First-principles data

[hybrid DFT (HSE06)] MoSi2-type Ti2Pd (space group I4/mmm): average volume per atom = 15.9 A^3/atom; vs experiment: volume = 16.00 Å³/atom (diffraction)
[hybrid DFT (HSE06)] L21 VRu2Si, under 7.5 GPa pressure (remark: not the ground state): average volume per atom = 12.4 A^3/atom
[DFT (r2SCAN)] δ′-dititanium nitride (space group I41/amd), (001) biaxial strain, ε = +2%: average volume per atom = 12.9 A^3/atom; vs experiment: unstrained Ti2N (I41/amd): volume = 12.58 Å³/atom (diffraction)
[DFT (PBEsol)] KHf2N3 (space group P-3m1): average volume per atom = 13.7 A^3/atom
[DFT (r2SCAN)] ordered NbNiSi0.25Ge0.75 (space group I4mm), uniaxially strained by -0.75% along [110]: average volume per atom = 14.0 A^3/atom
[DFT (r2SCAN)] AlSiCN (space group P3m1), under 4 GPa pressure: average volume per atom = 10.2 A^3/atom
[DFT (PBEsol)] AgF3 (space group R-3c): average volume per atom = 15.8 A^3/atom
[PET-OMat-S (machine-learned potential)] PdNiIn2 (space group Fm-3m): average volume per atom = 16.9 A^3/atom
[DFT (PBEsol)] Si4C3Ge (space group Pmm2), +1% biaxial strain in the (001) plane: average volume per atom = 12.4 A^3/atom
[DFT (r2SCAN)] CsAg3Se2 (space group P-3m1): average volume per atom = 33.9 A^3/atom; vs experiment: CsAg3Se2 (C2/m): volume = 26.02 Å³/atom (diffraction)
[DFT (r2SCAN)] Ta3Li2 (space group I4/mmm): average volume per atom = 17.6 A^3/atom
[hybrid DFT (HSE06)] CsZn4BiAs2 (space group P4/mmm), under 2 GPa pressure: average volume per atom = 24.5 A^3/atom
[PET-MAD-S 1.6 (machine-learned potential)] TiTa2Ru (space group I4/mmm): average volume per atom = 16.5 A^3/atom
[DFT (r2SCAN)] In3N2As (space group P63mc): average volume per atom = 19.3 A^3/atom
[DFT (r2SCAN)] cinnabar-type CdTe (space group P3121): average volume per atom = 31.4 A^3/atom; vs experiment: CdTe (F-43m): volume = 34.01 Å³/atom (diffraction)
[BEEF-vdW] NaLi2AgSr2S4 (space group Cm): average volume per atom = 22.8 A^3/atom